Computed values

Task: estimate the r²SCAN result for a randomly substituted solid solution of V3SeTe3 (space group C2/m, No. 12).
Answer: heat of formation -0.7 eV/atom

Task: estimate the r²SCAN result for M-YTaO4.
Answer: heat of formation -3.6 eV/atom
Experiment gives it a formation enthalpy of -2067 kJ/mol, or -3.571 eV/atom (powder, 298 K, oxide melt solution calorimetry).